Simulation summary

Hf2TiSnO8 in Immm, -0.75% uniaxial strain along [010] | DFT-PBEsol | average electron effective mass 0.77 m_e
Cu2GaAlSe4 in I-4 | DFT-PBEsol | average electron effective mass 0.07 m_e
y-Y2Si2O7 | DFT-r2SCAN | average electron effective mass 0.47 m_e
Cd4Mg2S3Se3 in P3m1 | rSCAN | average electron effective mass 0.18 m_e
InGaP2 in Cm | r2SCAN+D4 | average electron effective mass 0.10 m_e; vs experiment: InGaP2 (alloy, F-43m): electron mass = 0.092 m_e (film, optically detected cyclotron resonance)
CrO3 in Ama2 | DFT-PBE (remark: doubtful: the k-points may have missed a band edge, or a crossing of bands) | average electron effective mass 6.85 m_e
Ag3CuCl2Br2 in R-3m | DFT (LDA) | average electron effective mass 0.21 m_e
KYF4 in R-3m | DFT-PBE | average electron effective mass 0.56 m_e